Simulation summary

Zr8O2N3 [C2/m] / r²SCAN / energy above the lowest-energy combination of other phases: 109 meV/atom / E_coh: 6.78 eV atom⁻¹ / electronic density of states at the Fermi level N(EF): 0.41 per eV per atom
AlCaSr2O4F (101) [Ima2] / r²SCAN (remark: may be polar) / surface formation energy: 1.6 J/m²
Ta3AlN [Cmcm] / r²SCAN / bulk elastic modulus: 233 GPa
ordered CdSe0.2S0.8 [R3m] / evGW0 / calculated energy band gap: 2.1 eV
Heusler Pd2MgSb (110) / RPBE / O adsorption energy (RPBE): 0.71 eV / C adsorption energy (RPBE): 3.98 eV / ΔE_C* − ΔE_O* (RPBE): 3.268 eV
ordered In1.5Al0.5O3 [R-3], silver interstitial / the study of a defect (r²SCAN, against HSE06's band edges) / defect formation energy (DFE) with EF at the center of the band gap, under defect-favoring growth conditions: 3.56 eV / midgap interstitial formation energy E_form relative to the elemental phase: 3.56 eV
Ga4Bi2S9 [P21/m] / r²SCAN+rVV10 / atomic volume: 21 A^3/atom
V2O3 [Ia-3] / HSE / atomic volume: 10 A^3/atom [measured: V2O3 (R-3c): volume = 9.88 Å³/atom (diffraction)]
TaCuO3 [C2/m] / HSE / calculated smallest direct band-gap energy Eg,dir: 2.94 eV / calculated band gap in the presence of spin-orbit coupling: 2.88 eV [measured: TaCuO3 (R-3c): band gap = 2.23 eV (powder, diffuse reflectance)]
ReThB4 (131) [Cmmm] / r²SCAN+rVV10 / surface formation energy: 2.6 J/m²
GaPd3Li4 (12-32) [R-3m] / r²SCAN / surface formation energy: 1.1 J/m²
Cr4Cu3LaO12 [Im-3] / r²SCAN+U / Young's modulus: 312 GPa
ordered Ta1.5Nb0.5Co [Fmm2] / r²SCAN / crystallographic density Dx: 13.62 g cm⁻³ / energy above the lowest-energy combination of other phases: 1 meV/atom / E_coh: 6.78 eV atom⁻¹ / electronic density of states at the Fermi level N(EF): 0.80 per eV per atom
Zr10Sn7 [P-31m] / r²SCAN+rVV10 / magnetization M: 0.0 μB/atom
MgTe2O5 [Pbcn] / r²SCAN / vertical energy gap from the conduction band edge to the next band up: 0.60 eV / smallest energy separation to the next band among states near the valence band maximum: 0.31 eV / smallest principal effective mass of holes: 0.35 m0 / maximum eigenvalue of the hole effective-mass tensor: 1.53 m0 / magnitude of the exchange splitting of the valence band edge: 0.00 eV / separation ΔE between the top valence band and the next lower band at the hole band edge: 0.53 eV
Bi15Sc16TcO48 [P1] / r²SCAN / atomic volume: 14 A^3/atom
IrLi2O3 [C2/c], spin polarization neglected / r²SCAN / ΔEf: -1.6 eV atom⁻¹
AuBe8Cd15O24 [P1] / r²SCAN / largest atom-resolved magnetic moment: 0.30 μB / spontaneous magnetization: 0.00 T / E(lowest non-FM order) − E(FM): -2 meV per magnetic atom
GeSeS [P21/c] / DD-RSH-CAM with spin-orbit coupling / calculated energy band gap: 3.2 eV
AlCd2CuSe4 [I-4] / r²SCAN+rVV10 / bulk elastic modulus: 63 GPa
IrMnY [Imma] / r²SCAN+rVV10 / ΔEf: -0.7 eV atom⁻¹
AlIn2Ti5 [I4/mmm] / r²SCAN / atomic volume: 18 A^3/atom
Fe4SrKAs4 [P4/mmm] / r²SCAN / weighted surface energy γ̄ (Wulff shape): 0.53 J/m² / relative area of the most exposed facet family in the Wulff construction: 65 % / flatness of the equilibrium crystal shape: 2.313 / elongation of the equilibrium morphology: 1 / particle sphericity from the Wulff construction: 0.81 / energy of formation of a 5 nm nanocrystal: -0.396 eV atom⁻¹
BeCu3 (102) [P4/mmm] / PET-MAD / machine learning force field (MLFF) energy of nondissociative H2O adsorption at MLFF-relaxed geometries: -0.52 eV